DFT-PBEsol run on B2 MnHg (remark: not the ground state; without LO-TO splitting) finished: highest phonon wavenumber at q = 0 (without LO–TO splitting) = 160 cm^-1
PET-MAD-S 1.6 (machine-learned potential) run on Na2AlBC2 in P-6m2, under 6 GPa pressure (remark: without LO-TO splitting) finished: highest phonon wavenumber at q = 0 (without LO–TO splitting) = 1037 cm^-1
PET-MAD-S 1.6 (machine-learned potential) run on TiHfCN in P4/mmm, biaxially strained by +1% in the (001) plane (remark: without LO-TO splitting) finished: highest phonon wavenumber at q = 0 (without LO–TO splitting) = 640 cm^-1
DFT-PBEsol run on cubic ZrO2 in Fm-3m (remark: without LO-TO splitting) finished: highest phonon wavenumber at q = 0 (without LO–TO splitting) = 566 cm^-1; vs lab value: ZrO2 (monoclinic, P21/c): highest zone-centre phonon = 753 cm⁻¹ (powder, Raman spectroscopy)
GFN1-xTB (tight binding) run on Al5P2As3 in Cm (remark: without LO-TO splitting) finished: highest phonon wavenumber at q = 0 (without LO–TO splitting) = 407 cm^-1
PET-OMat-S (machine-learned potential) run on HfTa2Si6 in C222 (remark: without LO-TO splitting) finished: highest phonon wavenumber at q = 0 (without LO–TO splitting) = 386 cm^-1
SevenNet-l3i5 (machine-learned potential) run on ordered Ge0.75Sn0.25 in P-3m1, (0001) biaxial strain, ε_∥ = +1.6%, ε_⊥ = 0 (remark: without LO-TO splitting) finished: highest phonon wavenumber at q = 0 (without LO–TO splitting) = 218 cm^-1
DFT-PBE run on Ag2CdGeSe4 in I-42m (remark: without LO-TO splitting) finished: highest phonon wavenumber at q = 0 (without LO–TO splitting) = 249 cm^-1